Computed values

1. 2H-WSe₂ (space group #194), neutral V_Se, 24-atom cell: HSE06@PBE calculated widest gap near the Fermi level 1.061 eV, calculated gap between filled and empty levels 1.061 eV [expt.: undoped WSe2 (2H, P63/mmc): band gap = 1.2 eV]